Calculated properties

| crystal | symmetry | measured | functional | remark | result |
|---|---|---|---|---|---|
| Co1 In3 Tm8 | P6$_3$mc | - | r²SCAN | - | energy of formation -0.44 eV per atom |
| Ga6 Mg1 Sn1 | P4/mmm | - | r²SCAN | - | states at the Fermi level per eV per atom of its element (Ga 4s) 0.11; states at the Fermi level per eV per atom of its element (Ga 4p) 0.28; states at the Fermi level per eV per atom of its element (Sn 5s) 0.093; states at the Fermi level per eV per atom of its element (Sn 5p) 0.31 |
| BaLa3Ag4 | P4/mmm | - | r²SCAN | metallic, and in good metals electrons carry most of the heat | bulk over shear modulus 2.72; longitudinal sound speed 3.12 km/s; transverse sound speed 1.55 km/s; mean sound speed 1.74 km/s; Debye temperature 168 K; minimum lattice thermal conductivity 0.37 W/(m K) |
| Ga6 Hf1 V6 | Immm | - | r²SCAN | - | states at the Fermi level per eV per atom of its element (Hf 5d) 0.53; states at the Fermi level per eV per atom of its element (V 3d) 0.80; states at the Fermi level per eV per atom of its element (Ga 4s) 0.021; states at the Fermi level per eV per atom of its element (Ga 4p) 0.23 |
| Ni5 Ta1 Zn2 | I4/mmm | - | r²SCAN | - | states at the Fermi level per eV per atom of its element (Ta 5d) 0.43; states at the Fermi level per eV per atom of its element (Ni 3d) 0.27; states at the Fermi level per eV per atom of its element (Zn 3d) 0.008 |
| F5 Na2 Sc1 | Cmcm | - | r²SCAN | - | hole mass (along c) 5.0 m_e; hole mass (along b) 7.5 m_e |
| Ho3Ga5O12 | Ia-3d | - | r²SCAN | - | bulk over shear modulus 1.97; longitudinal sound speed 6.37 km/s; transverse sound speed 3.50 km/s; mean sound speed 3.90 km/s; Debye temperature 516 K; minimum lattice thermal conductivity 1.5 W/(m K) |
| Si2 Zr1 | Fddd | - | r²SCAN | - | mean interband ε2 from 800 to 2500 nm 22 |
| In2 Mg1 Rh2 | Imma | - | r²SCAN | - | resistivity times mean free path along worst axis 22.7 ×10⁻¹⁶ Ω m² |
| La1 Sn1 Zr2 | Cmcm | - | r²SCAN | - | shear modulus 35.1 GPa; Young's modulus 89.6 GPa; Poisson ratio 0.28; density 6.53 g/cm³; hydrostatic bulk modulus 66.6 GPa; universal anisotropy index 0.75 |
| Ga1 Ge3 Rh4 Sr2 | P-4m2 | - | r²SCAN | - | plasma frequency 4.05 eV; rms Fermi velocity 5.11 ×10⁵ m/s; resistivity times mean free path 16.0 ×10⁻¹⁶ Ω m²; lowest plasma frequency 2.94 eV; highest plasma frequency 4.51 eV; resistivity times mean free path along best axis 12.8 ×10⁻¹⁶ Ω m² |
| ordered PtBr$_{0.5}$Cl$_{0.5}$ | R3m | - | HSE | - | calculated band gap 1.48 eV |
| Au1 La1 Si3 Sr1 | Fmmm | - | r²SCAN | - | electrons per atom (filled shells, Si 3p) 3.2; band centre from the Fermi level (filled shells, Si 3p) -3.24 eV |
| F7 Hf1 K1 Pd1 | Pnna | - | HSE | - | calculated band gap 4.07 eV |
| Ag1 Ni2 O6 Ru1 | R3 | - | r²SCAN+U | - | gap slope with pressure 6.7 meV/GPa; calculated gap slope with log volume -1.13 eV; calculated least direct gap slope with log volume -1.47 eV; log moment slope with log volume 0.45; hydrostatic bulk modulus 170 GPa |
| LaMg2 | P6/mmm | LaMg2 (Fd-3m): volume 28.14 Å³/atom (diffraction) | r²SCAN | - | volume 28.4 Å³ per atom |